Calculated properties

Rb2ZrCl6 in Fm-3m, fixed Cs2ZrCl6 cell | GGA-PBE (remark: without LO-TO splitting) | maximum zone-center phonon frequency (no LO-TO splitting) 307 cm⁻¹
PbSiSb2 in R3m, at 4 GPa | rev-vdW-DF2 | Fermi-surface average of v_F 8.660 10⁵ m/s
VHfS2Se2, 2D form, uniaxial ε = -1% along the shortest lattice translation | GGA-PBEsol | in-plane lateral strain 0.187 %
Cu5AgSn2 in Pmm2, fixed Cu5NiSn2 cell | GGA-PBE | DOS at E_F 0.272 states/eV per atom
Ge2Sn2S2TeSe in Pmm2 | MACE-MPA-0 (machine-learned potential) | min. optical phonon freq. at Γ (imag. as negative) -130.4 cm⁻¹
CoAgSi2 in Pmc2_1, -3% (100) biaxial strain, out-of-plane dimension fixed | GGA-PBEsol | D(E) averaged from about 0.2 eV below to about 0.2 eV above E_F 0.333 states/eV per atom | energy difference ΔE with respect to the unstrained lattice 27.82 meV atom⁻¹ | average in-plane normal stress (+ tensile, − compressive) -11.37 GPa
PbHfS3 in Pnma, under uniaxial strain of -0.5% in the [010] direction | SevenNet-l3i5 (machine-learned potential) | volume per atom 24.7 Å³ per atom; vs measured: unstrained PbHfS3 (Pnma): volume = 23.40 Å³/atom (diffraction)
NiO in R-3m, biaxially strained by -1.5% in the (0001) plane | AM05+U | largest local magnetic moment (spin contribution) 1.665 Bohr magnetons; vs measured: unstrained NiO (rhombohedral, R-3m): ordered moment = 2 μB (for Ni, neutron diffraction)